First-principles data

| Crystal | Symmetry | Case | Functional | Remark | Result | measured |
|---|---|---|---|---|---|---|
| (110)-oriented tetragonal TiNbRu2 surface | P4/mmm, tetragonal | thickness t = 8.6 Å | PBEsol | - | average nearest-neighbor distance 2.603 Å; extent of the slab's atomic coordinates along the surface normal 6.750 Å; smallest interatomic separation 2.532 Å | - |
| TiNiSi | P4/nmm | (001) surface, 12.4 Å film | PBEsol | - | electronic DOS in a window of about ±0.2 eV centered on the Fermi energy 0.564 states/eV per atom | - |
| rhombohedral Al2PBi | R3m, rhombohedral | - | LDA | - | electronic DOS in a window of about ±0.4 eV centered on the Fermi energy 0.070 states/eV per atom | - |
| orthorhombic CoNiAs2 | Pnnm, orthorhombic | - | PET-OMat-S (machine-learned potential) | - | K0 143 GPa | - |
| SiGe | P63mc | (10-10) surface, 13.6 Å film, hydrogen-capped | SevenNet-0 (machine-learned potential) | - | surface energy γ relative to the bulk crystal and gas-phase H2 0.044 J/m2 | - |
| (100)-oriented orthorhombic Al5P4As surface | Imm2, orthorhombic | thickness t = 5.8 Å | PBE+D3(BJ) | doubtful: it includes the strain energy of another functional's geometry | surface formation energy 1.17 J/m2 | - |
| AlBAsSb | R3m | (11-20) surface, 3.9 Å film | WC | doubtful: it includes the strain energy of another functional's geometry | surface formation energy 0.28 J/m2 | - |
| La2Ti2O7 | Cmc21 | - | PBE | - | calculated largest energy gap near the Fermi level 3.015 eV; calculated electronic gap between occupied and empty levels 3.015 eV | La2Ti2O7 (P21): optical gap = 4.0 eV |
| monoclinic Mg2SiGeO6 | Cm, monoclinic | - | RPBE | - | CBM effective mass 0.41 m0 | - |
| (100)-oriented orthorhombic TaNbAsP surface | Imm2, orthorhombic | thickness t = 8.4 Å | PBEsol | - | surface formation energy 2.72 J/m2 | - |
| hexagonal Rb6PAs | P-6m2, hexagonal | - | PBE | doubtful | electronic DOS in a window of about ±0.2 eV centered on the Fermi energy 0.088 states/eV per atom | - |
| cubic Cs2LiInCl6 | Fm-3m, cubic | - | PBEsol | - | unit cell dimension a 10.22 Å | - |
| BiSbTe3 | - | arsenic on the tellurium site (next to 2 Bi and 4 Sb) in a sheet, dopant: As, 8.33% | PBE | doubtful: the moment doesn't fit the electron count, so bands are partly filled on this k-mesh | total magnetization of the cell 0.774 Bohr magnetons; maximum local spin moment 0.109 Bohr magnetons | - |
| CuPt-ordered Ga2PAs | R3m | (11-20) surface, 7.8 Å film | PBEsol+D3(BJ) | - | electron affinity 4.01 eV | - |
| tetrataenite (NiFe) | - | (110) face, thickness t = 8.7 Å | WC | doubtful: it includes the strain energy of another functional's geometry | surface formation energy 2.74 J/m2 | - |
| InGaNAs | P3m1 | (11-20) surface, 3.8 Å film | PBE | - | electron affinity 3.63 eV | - |
| (110)-oriented B2 ScRu surface | Pm-3m, cubic | thickness t = 6.7 Å | LDA (VWN) | - | electronic DOS in a window of about ±0.2 eV centered on the Fermi energy 1.169 states/eV per atom | - |
| (11-20)-oriented rhombohedral LaYSb2 surface | R-3m, rhombohedral | thickness t = 6.8 Å | PBEsol | - | calculated bandgap 0.00 eV | - |
| HfSn2Te6 | - | free-standing 2D crystal | PET-MAD-S 1.6 (machine-learned potential) | doubtful: it relaxed to a cell whose proportions differ from the given one's by over 8% | E_f -0.38 eV atom⁻¹ | - |
| In5Al3P4As4 | P1 | Cd substituting for In (site 2 of 5), 1 in 10 | PBEsol | - | unit cell dimension a 4.057 Å; lattice parameter b 9.256 Å; length of lattice vector c 10.91 Å; average distance from the dopant site to its 4 nearest neighbors 2.570 Å; change in average atomic volume -0.412 % | - |
| PbSb2O6-type CaSb2O6 | P-31m | N substituting for O, 2.08% N | LDA | - | total magnetization of the cell 1 Bohr magnetons; maximum local spin moment 0.759 Bohr magnetons | - |
| monoclinic Ga4AlSb5 | Cm, monoclinic | - | r2SCAN | - | unit cell dimension a 7.515 Å; lattice parameter b 4.357 Å; length of lattice vector c 17.87 Å; mass density 5.243 g/cm3; average nearest-neighbor distance 2.655 Å; average distance from Ga to its 4 nearest neighbors 2.658 Å | - |
| tetragonal HfTiN2 | P4/mmm, tetragonal | carbon on the nitrogen site (next to 4 Hf and 2 Ti), +2% (001) epitaxial strain, dopant fraction 1/16 | PET-OMat-S (machine-learned potential) | - | substitutional energy 1.51 eV | - |
| Mg2TaMoO6 | R3 | neutral Mg vacancy (site 1 of 2), 40-atom cell, from the pure elements | PW91 | not the ground state; doubtful: it includes the strain energy of another functional's geometry | energy of formation 2.58 eV | - |
| NbMoS4 | - | free-standing 2D crystal | PBEsol | - | work function 6.05 eV | - |
| Hf3ZrN4 | Pmmm | C substituting for N (site 1 of 3), 12.5% C | optB88-vdW | - | electronic DOS in a window of about ±0.4 eV centered on the Fermi energy 0.292 states/eV per atom | - |
| Cu2ZnSnSeS3 | P1 | - | PBEsol | - | average distance from Se to its 4 nearest neighbors 2.456 Å | - |
| NbW2Si6 | C2/m | (100) surface, 8.0 Å film | PBE | - | surface formation energy 2.17 J/m2 | - |
| (110)-oriented ZnTe surface | - | thickness t = 6.6 Å | PBE+D3(BJ) | - | ionization potential 5.27 eV | ionisation energy = 5.76 eV ((110) face) |
| willemite-II Si3N4 | - | - | HSE06@PBE | - | calculated largest energy gap near the Fermi level 5.558 eV; calculated electronic gap between occupied and empty levels 5.558 eV | Si3N4 (amorphous): band gap = 5.0 eV (approximate value) |
| trigonal Co2Ta3Nb3S12 | P321, trigonal | - | PET-OMat-S (machine-learned potential) | - | E_f -1.00 eV atom⁻¹ | - |
| (100)-oriented tetragonal NbWO4 surface | P-421m, tetragonal | thickness t = 9.9 Å | r2SCAN | doubtful: the gap is so narrow that the bands may be crossed or inverted | calculated Eg (direct) 0.143 eV | - |